DFT results

Nb₄O₅ [P4₂/nmc, #137] was studied in r²SCAN, where its V/N equals 11.9 Å³ per atom. In the lab, it shows a volume of 11.83 Å³/atom (diffraction).
BiNi₂Y₅ [I4/mcm, #140] was studied in r²SCAN+rVV10, where its net magnetization equals 0.00 μ_B/atom.
The (201) surface of Tb4PTe3 [Cmmm] was studied in r²SCAN, where its adsorption energy of the undissociated NH₃ molecule with the r²SCAN meta-GGA equals -1.00 eV.
bilayer Ruddlesden-Popper Mo₂O₇Sr₃ was studied in r²SCAN, where its V/N equals 13.6 Å³ per atom.
Within r²SCAN, Zr5Mn [Cmmm] is found to have a V/N of 21.1 Å³ per atom.
Within r²SCAN+rVV10, the (110) surface of As₄Ga₃In [P4̄3m, #215] is found to have an electron affinity χ from a semilocal functional of 4.32 eV and an ionisation energy I at the semilocal level of 5.09 eV.
The (101̄0) surface of WC-type MoN [P6̄m2, #187] was studied in RPBE, where its carbon adsorption energy calculated with the RPBE functional equals 2.47 eV.
Within the study of adsorption in HSE06 (starting from r²SCAN+rVV10's structures), the (101̄) surface of InSb₂Se₃ [C2/m, #12] is found to have a ΔE_O* (HSE06) of 1.01 eV.